Simulation summary

Crystal	Space group	Case	lab value	Theory	Remark	Result
orthorhombic WMo	Cmmm	+0.75% biaxial strain in the (010) plane	-	LAK	-	average volume per atom 16.6 Å³ per atom
trigonal Ga2AlP3	P3m1	+1% biaxial strain in the (0001) plane	-	GFN1-xTB (tight binding)	-	E_strain 1.956 meV atom⁻¹; mean in-plane normal stress in the tension-positive convention 1.430 GPa
orthorhombic AlB3N4	Pmm2	at 2 GPa	-	PBE+D3(BJ)	-	average volume per atom 9.7 Å³ per atom
trigonal LuAlP2	P3m1	-	-	GGA-PBEsol	-	static dielectric constant 11.5
TiIr3Si3Ge	Pm	-	-	TPSS	doubtful: it includes the strain energy of another functional's geometry	formation energy from the elements -0.56 eV/atom
tetragonal CoAgZn2	P4/mmm	-	-	r²SCAN	-	mean magnitude of the group velocity on the Fermi surface 5.238 10⁵ m/s
hexagonal CsBa2AsBr2	P-6m2	+1.5% biaxial strain in the (0001) plane	-	GGA-PBE	-	strain perpendicular to the (0001) plane -0.744 %
orthorhombic GaAl3As4	Amm2	-3% uniaxial strain along [100]	-	r2SCAN+D3(BJ)-ATM	-	E_strain 8.138 meV atom⁻¹; applied uniaxial stress (σ > 0 for tension) -3.890 GPa
trigonal Cd2ZnS2Se	P3m1	-	-	PBE+D3(BJ)	-	C33 100.2 GPa; C44 13.39 GPa; Poisson's ratio (Voigt–Reuss–Hill average) 0.364; longitudinal wave velocity of the polycrystalline aggregate 4.036 km/s; isotropic aggregate VS 1.865 km/s; Debye temperature ΘD from the average sound velocity 215.4 K
cubic Au4InSb	F-43m	at 6 GPa	-	RPBE	-	calculated E_gap 0.00 eV
Ba3HfTi2O9	Pmm2	-	-	GGA-PBE	-	formation energy from the elements -3.22 eV/atom
orthorhombic Hf2NbTi2C5	Imm2	+2% biaxial strain in the (001) plane	-	r²SCAN	-	N(E) within ~0.2 eV of EF 0.203 states/eV per atom; E_strain 16.37 meV atom⁻¹; mean in-plane normal stress in the tension-positive convention 11.26 GPa
orthorhombic VOS	Pmn2_1	-	-	GGA-PBEsol	-	net magnetization 0.24 μ_B/atom
cubic NaPt2	Fd-3m	on the lattice of CaPt2	-	CHGNet 0.3.0 (machine-learned potential)	without LO-TO splitting	ω_max(Γ) 161 cm^-1
Mo2IrCo	P3m1	+1% biaxial strain in the (0001) plane	-	DFT-LDA	-	net magnetization 0.15 μ_B/atom
tetragonal hafnium silicon selenide (HfSiSe)	P4/nmm	-	a = 3.63, c = 8.32 Å (tetragonal), density 8.65 g/cm³ (tetragonal, X-ray density)	GGA-PBEsol	-	cell length a 3.583 angstrom; c 8.195 angstrom; ρ 9.013 g cm⁻³; mean NN distance 2.663 angstrom
beta-tantalum metal	P4_2/mnm	-0.5% biaxial strain in the (001) plane	-	EAM (force field)	-	E_strain 0.946 meV atom⁻¹; mean in-plane normal stress in the tension-positive convention -1.683 GPa
tungsten diselenide (WSe2)	-	free-standing 2D crystal, +1% biaxial strain in its plane	-	HSE03	-	EA 3.76 eV
rhombohedral ZrSi2N4	R3m	-	-	GGA-PBE	-	calculated E_gap 2.17 eV
rock salt lead(II) telluride	Fm-3m	-	volume 33.60 Å³/atom (diffraction)	GGA-PBEsol	-	average volume per atom 33.5 Å³ per atom
tungsten disulphide (WS2)	-	free-standing 2D crystal, +4.5% uniaxial strain along a shortest lattice vector, other dimensions held	-	GFN1-xTB (tight binding)	-	calculated lowest direct band-gap energy E_dir 1.788 eV
tetragonal VCoB2	I-4m2	-	-	r²SCAN	-	N(E) within ~0.2 eV of EF 0.432 states/eV per atom
rhombohedral TaMo	R-3m	+4.5% biaxial strain in the (0001) plane	-	LAK	-	calculated E_gap 0.00 eV
SnGeTe4	P-3m1	-	-	vdW-DF-C09	-	average volume per atom 29.6 Å³ per atom